crystal & symmetry & case & experiment & method & remark & result \\
\hline
CaPt₂AuO₆ & C2/m, monoclinic & - & - & mBEEF & - & density of states within about 0.4 eV of the Fermi level 0.249 states/eV per atom \\
WTi₇Si₅Ge₃ & Pm, monoclinic & neutral Ti vacancy (site 3 of 7), 32-atom cell, μi = μi(pure element) & - & PET-OMAD-S (machine-learned potential) & - & formation energy 1.9 eV \\
LuH₂Br & - & neutral Br vacancy in a sheet, 32-atom cell, μi = μi(pure element) & - & LDA & doubtful: it includes the strain energy of another functional's geometry & formation energy 4.1 eV \\
TiSe₅ & Cmcm, orthorhombic & Te dopant on a Se site (3-fold site), 10% Te doping & - & TASK & doubtful: the k-points may have missed a band edge, or a crossing of bands & calculated gap between filled and empty levels 0.146 eV \\
K₃Sb₂ & C2/c, monoclinic & (110) slab, film 19.3 angstroms in thickness & - & PBEsol & - & surface energy 0.2 J/m2 \\
Y₂TaNbO₈ & P2, monoclinic & - & - & PBEsol & - & electron effective mass 2.59 m_e \\
Cd₄Zn₃S₇ & Imm2, orthorhombic & - & - & PBEsol & - & formation energy -0.7 eV/atom \\
FrVTe₂ & C2/c, monoclinic & (001) slab, film 5.6 angstroms in thickness & - & PBEsol+SOC & - & electron affinity 3.7 eV \\
BaCaAg₂Zn₂ & C2/m, monoclinic & - & - & r2SCAN & - & density of states within about 0.4 eV of the Fermi level 0.619 states/eV per atom \\
Ca3Au2AgIn3 & P-62m & - & - & vdW-DF3-opt2 & doubtful: it includes the strain energy of another functional's geometry & formation energy -0.6 eV/atom \\
Ba₂SrLu₄O₉ & R32, rhombohedral & - & - & HSE06 & - & formation energy -3.3 eV/atom \\
Au4InSb & F-43m & - & - & PET-MAD-S 1.6 (machine-learned potential) & - & highest zone-centre vibration of the computed cell 195.9 cm⁻¹ \\
Li₄SeO₅ & C2/c, monoclinic & (001) slab, film 7.8 angstroms in thickness & - & PBEsol & - & surface energy 0.6 J/m2 \\
In4Se3S & - & Sb substituting for Se (site 3 of 3) in a sheet, 1 in 12 & - & LDA & doubtful & ionization potential 5.8 eV \\
Y₂Ni₂Te & P6̄m2, hexagonal & neutral Ni vacancy (site 1 of 2), supercell size: 35 atoms & - & r2SCAN+rVV10 & - & density of states within about 0.4 eV of the Fermi level 0.772 states/eV per atom \\
RuRhAl₂ & Fm3̄m, cubic & neutral Ru vacancy, supercell size: 32 atoms & - & r2SCAN & doubtful & density of states within about 0.4 eV of the Fermi level 0.346 states/eV per atom \\
CaF2 & Fm-3m & Te substituting for Ca, 1 in 8 & - & r2SCAN+rVV10 & - & substitution energy 10.4 eV \\
AuAl & Pnma, orthorhombic & (100) slab, film 9.3 angstroms in thickness & - & LDA & doubtful: it includes the strain energy of another functional's geometry & surface energy 1.4 J/m2 \\
ScAg₅ & F4̄3m, cubic & - & - & PET-MAD-S 1.6 (machine-learned potential) & - & shear modulus (Hill average) 26.29 GPa; Young's modulus (Hill average) 71.16 GPa; elastic constant C11 103.8 GPa; elastic constant C12 69.40 GPa; elastic constant C44 34.94 GPa; highest zone-centre vibration of the computed cell 269.0 cm⁻¹ \\
TeO2 & Fdd2 & (010) surface, 10.6 Å film & - & r2SCAN+D4 & - & electron affinity 2.6 eV \\
Ca3Al2O6 & I4/mmm & Se substituting for O (next to 1 Al), 1 in 30 & - & HSE06 & - & calculated widest gap near the Fermi level 4.214 eV; calculated gap between filled and empty levels 4.214 eV \\
YZrZn₂ & Fm3̄m, cubic & - & - & r2SCAN & - & density of states within about 0.4 eV of the Fermi level 0.849 states/eV per atom \\
In3Al2P5 & Cm & (010) surface, 8.1 Å film & In3Al2P5 (alloy, P63mc): band gap 2.23 eV (nanostructure, 300 K, photoluminescence) & HSEsol & - & calculated smallest direct gap 2.294 eV \\
Fe₂InGa₃Se₈ & C2, monoclinic & - & - & PET-OMat-S (machine-learned potential) & - & volume 26 Å³/atom \\
MgZr₂Sn & I4/mmm, tetragonal & (100) slab, film 4.3 angstroms in thickness & - & r2SCAN & - & surface energy 1.4 J/m2 \\
YPd4P2 & P42/mnm & neutral Y vacancy, 28-atom cell & - & MS0 & - & density of states within about 0.4 eV of the Fermi level 0.541 states/eV per atom \\
calcium metaplumbate & Pnma, orthorhombic & (100) slab, film 8.9 angstroms in thickness & - & LDA & doubtful: it includes the strain energy of another functional's geometry & surface energy 1.3 J/m2 \\
Zn₄Al₃ & P6₃/m, hexagonal & neutral Zn antisite on the Al site, 28-atom cell, Al-rich growth conditions & - & PET-MAD-S 1.6 (machine-learned potential) & - & formation energy -0.2 eV \\
WRuNi₂ & I4̄m2, tetragonal & (100) slab, film 5.5 angstroms in thickness & - & r2SCAN & - & surface energy 3.2 J/m2 \\
K₂Cd₂STe₂ & C2/m, monoclinic & - & - & HISS+SOC & - & calculated widest gap near the Fermi level 2.479 eV; calculated gap between filled and empty levels 2.479 eV \\
TaNbW₂ & P4/mmm, tetragonal & (110) slab, film 11.3 angstroms in thickness & - & LDA & - & work function 4.9 eV \\
In5AlAs6 & P31m & (10-10) surface, 12.7 Å film & - & r2SCAN & - & electron affinity 4.0 eV \\